NaMoO₂ in P1̄, triclinic, neutral Mo-on-Na antisite (Mo_{Na}) (site 2 of 2), 32-atom supercell by DFT-PBEsol -> theoretical widest DOS gap near the Fermi level EF 0.625 eV, theoretical energy of the lowest unoccupied state relative to the highest occupied state 0.000 eV
Au₃Zn (112̄0) in P6̄m2, hexagonal, slab thickness = 5.8 Å by DFT (LDA) (remark: doubtful) -> average DOS within approximately ±0.2 eV of the Fermi level 0.389 states/eV per atom
TiNi₂Al₅ in I4/mmm, tetragonal by DFT-PBEsol -> average DOS within approximately ±0.4 eV of the Fermi level 0.327 states/eV per atom
BaSrAg₂Zn₂ (112̄0) in P3̄m1, trigonal, slab thickness = 6.9 Å by optB88-vdW (remark: doubtful: it includes the strain energy of another functional's geometry) -> specific surface energy 0.98 J/m²
rock-salt ScSe in Fm3̄m, cubic by DFT-PBEsol -> mean atomic volume 19.6 Å³/atom [observed: volume = 20.09 Å³/atom (diffraction)]
MnRu₄FeGa₂ in P4/mmm, tetragonal by r2SCAN+rVV10 (remark: doubtful: the average over energy may be far from the value at the Fermi level itself, and can even change the other way) -> degree of spin polarisation around EF 61.93 %
Ni3Sb in Pm-3m, (111) surface, 6.4 Å film by DFT (r2SCAN) -> theoretical band gap 0.00 eV
Bi₂STeCl₂ in P3m1, trigonal, Br at the Cl position (Br_{Cl}) (site 1 of 2), 1-in-8 replacement by DFT (LDA) (remark: doubtful: it includes the strain energy of another functional's geometry) -> ΔE_sub 0.17 eV
GaO (010) in Immm, orthorhombic, slab thickness = 4.0 Å by HISS -> electron affinity χ 2.31 eV
LaNi4Ge2 in I4/mcm, Gd substituting for La, 1 in 4 by DFT-PBEsol -> average DOS within approximately ±0.4 eV of the Fermi level 0.684 states/eV per atom, degree of spin polarisation around EF -0.94 %, total spin magnetic moment of the cell 7.162 μB, maximum local spin moment 6.934 μB
TiHfCN in P4mm, tetragonal, Zr at the Ti position (Zr_{Ti}) (next to 5 C and 1 N), 1-in-12 replacement by r2SCAN+SOC -> average DOS within approximately ±0.4 eV of the Fermi level 0.277 states/eV per atom
Hf₂InN in R3̄m, rhombohedral, S at the N position (S_{N}), 1-in-7 replacement by DFT (r2SCAN) (remark: doubtful) -> ΔE_sub 1.86 eV